| compound | symmetry | case | functional | volume [Å³/atom] | observed |
|---|---|---|---|---|---|
| Al₂GaY | P4/mmm | - | DFT-LDA | 18 | - |
| AlAuV | Cmcm | - | GGA-PBEsol | 15 | - |
| Pt₅Ba | P6/mmm | - | GGA-PBEsol | 19 | - |
| PtTi₃ | P6₃/mmc | - | r²SCAN | 16 | PtTi3 (Pm-3n): volume 15.91 Å³/atom (diffraction) |
| Z-phase CrTaN | - | - | r2SCAN+rVV10 | 11 | - |
| Mn2As3P5 | P1 | - | r²SCAN | 16 | - |
| BiInScO₂ | I4mm | - | DFT-LDA | 17 | - |
| Al₂Co₂Si | P3̄m1 | -1% uniaxial strain parallel to [0001] | MACE-MPA-0 (machine-learned potential) | 13 | - |
| IrRuMoO₆ | P3m1 | -0.5% biaxial strain parallel to (0001) | PET-OMat-S (machine-learned potential) | 10 | - |
| Ga2B2AsBi3 | C2 | - | DFT-LDA | 23 | - |
| Al₄GaInP₂As₄ | Cm | - | PET-MAD-S 1.6+D3(BJ) (machine-learned potential) | 23 | - |
| Al₃InN₂As₂ | P3m1 | at 20 gigapascals | rev-vdW-DF2 | 15 | - |